| Compound | Space group | System | Functional | Remark | Result | experiment |
|---|---|---|---|---|---|---|
| Sr2IrCuN2 | Pmmm, orthorhombic | - | optB88-vdW | - | density of states within about 0.2 eV of the Fermi energy 0.293 states/eV per atom | - |
| PtAg3 | Pm-3m | +3% uniaxial strain along [111], other dimensions held | HSEsol | - | density of states within about 0.2 eV of the Fermi energy 0.252 states/eV per atom; average Fermi velocity 10.78 10⁵ m/s; energy difference ΔE with respect to the unstrained lattice 9.070 meV/atom; uniaxial tensile stress (negative in compression) 6.022 GPa | - |
| InB4P5 | Imm2, orthorhombic | - | HSE06 | doubtful | theoretical Eg (direct) 0.276 eV | - |
| YHfB4 | Immm | - | SevenNet-0 (machine-learned potential) | - | formation energy from the elements -0.78 eV/atom | - |
| BaCrF6 | R-3m, rhombohedral | at 12 GPa | r2SCAN | - | magnetic moment 0.25 μ_B/atom | - |
| GaAl2N3 | P3m1, trigonal | -1% (0001) biaxial strain | DD-r2SCANH | - | theoretical energy gap 4.97 eV | GaAl2N3 (alloy, P63mc): band gap = 4.87 eV (film, optical transmittance and reflectance) |
| FeRuRh10 | C2/m | - | PET-OMat-S (machine-learned potential) | not the ground state | atomic volume 13.8 Å^3/atom | - |
| FeIrNi | I4mm, tetragonal | - | SevenNet-l3i5 (machine-learned potential) | doubtful: it relaxed to a cell whose proportions differ from the given one's by over 8% | Voigt–Reuss–Hill shear modulus 85.46 GPa; Hill-averaged Young's modulus 224.6 GPa; elastic constant C11 274.4 GPa; elastic constant C12 128.8 GPa; elastic constant C13 180.4 GPa; elastic constant C33 308.2 GPa | - |
| ZrHf3C4 | Pmmm, orthorhombic | - | OFR2 | - | density of states within about 0.2 eV of the Fermi energy 0.134 states/eV per atom | - |
| TiPtIn | P6_3/mmc, hexagonal | - | PBEsol | - | room-temperature resistivity 34.2 μΩ cm | - |
| Co2NiAl3 | C2/m, monoclinic | -4.5% (001) biaxial strain | r2SCAN | - | a-axis lattice constant 7.982 angstrom; b-axis length 3.629 angstrom; cell length c 5.014 angstrom; crystallographic density Dx 6.304 g/cm^3; mean NN distance 2.369 angstrom; shortest Co–neighbor distance in the first coordination shell 2.372 angstrom | - |
| NaMgVO4 | Cmcm, orthorhombic | - | MS1 | - | hole effective mass (harmonic mean over directions) 2.952 mₑ | - |
| Sr2SbAsH2 | Pm, monoclinic | - | GAM | - | atomic volume 26.0 Å^3/atom | - |
| ilmenite-type ZnTiO3 | R-3, rhombohedral | -1.2% (0001) biaxial strain | rigid-ion Morse (force field) | - | energy difference ΔE with respect to the unstrained lattice 3.965 meV/atom; direction-averaged in-plane stress σip (positive for tension) -5.202 GPa | - |
| Fr2Rb6Te3Se | Fmm2, orthorhombic | - | HSE06 | - | theoretical Eg (direct) 2.443 eV | - |
| Ag2CuVTe4 | P-42m, tetragonal | - | PET-OMAD-S (machine-learned potential) | - | elastic constant C44 9.88 GPa; νH 0.284; longitudinal wave velocity of the polycrystalline aggregate 2.355 km s⁻¹; speed of sound (shear waves, polycrystal) 1.294 km s⁻¹; elastic Debye temperature θD 139.7 K | - |